Simulation summary

rhombohedral CdSiO3 (R-3)
functional: DFT-r2SCAN
remark: without LO-TO splitting
highest Γ-point phonon frequency: 789 cm⁻¹

antiperovskite Ca3SnO (Pm-3m), +2.25% biaxial strain in the (110) plane, other dimensions held
functional: optPBE-vdW
remark: without LO-TO splitting
highest Γ-point phonon frequency: 275 cm⁻¹

Mg2Cd3Se5 (I-4m2), +0.5% biaxial strain in the (001) plane
functional: DFT-PBEsol
remark: without LO-TO splitting
highest Γ-point phonon frequency: 307 cm⁻¹

monoclinic ordered SnS0.6Se0.4 (C2/m)
functional: DFT-r2SCAN
remark: without LO-TO splitting
highest Γ-point phonon frequency: 193 cm⁻¹

tetragonal LaYAuZn (P4mm)
functional: DFT-PBEsol
remark: without LO-TO splitting
highest Γ-point phonon frequency: 143 cm⁻¹

orthorhombic MoNi (Pmma), same cell size and shape as MoIr
functional: DFT-HSE06
remark: without LO-TO splitting
highest Γ-point phonon frequency: 178 cm⁻¹

InGa5P4As2 (P1)
functional: DFT-PBEsol
remark: without LO-TO splitting
highest Γ-point phonon frequency: 373 cm⁻¹

InGa3N4 (Pmm2)
functional: GFN1-xTB (tight binding)
remark: without LO-TO splitting
highest Γ-point phonon frequency: 486 cm⁻¹

α-PbO2-type GeO2 (Pbcn), (001)-plane biaxial strain: +0.75%
functional: DFT-r2SCAN
remark: without LO-TO splitting
highest Γ-point phonon frequency: 806 cm⁻¹
measured: unstrained GeO2 (rutile-type, P42/mnm): highest zone-centre phonon = 873 cm⁻¹ (300 K, micro-Raman spectroscopy)

monoclinic PbSi3C3Sn (Pm)
functional: DFT-r2SCAN
remark: without LO-TO splitting
highest Γ-point phonon frequency: 872 cm⁻¹

Ag8CuNi (Cmmm), +1.5% biaxial strain in the (001) plane
functional: DFT-r2SCAN
remark: without LO-TO splitting
highest Γ-point phonon frequency: 197 cm⁻¹

trigonal SnGeSi4 (P3m1), +1.6% [0001] uniaxial strain, lateral dimensions fixed
functional: PET-MAD-S 1.6 (machine-learned potential)
remark: without LO-TO splitting
highest Γ-point phonon frequency: 485 cm⁻¹